Computed values

PBE run on Ti2CuMnY4O12 in P-1, -3% (001) biaxial strain finished: largest spin moment on one atom = 3.570 μB, energy relative to the unstrained cell = 18.00 meV/atom, mean in-plane stress, positive in tension = -8.107 GPa
LDA run on ReSnS2Se2 in P3m1, -3% (0001) biaxial strain finished: density of states within about 0.4 eV of the Fermi level = 0.547 states/eV per atom
HSE06@PBE run on InTeI, sheet, uniaxial Δa/a0 = +3% at fixed transverse dimensions, with a the shortest lattice vector finished: calculated smallest direct gap = 2.636 eV
MACE-MPA-0 (machine-learned potential) run on wurtzite zinc telluride in P63mc, at 4 GPa finished: volume = 27.8 Å³/atom; vs measured: ZnTe (P63mc) at ambient pressure: volume 27.59 Å³/atom (diffraction)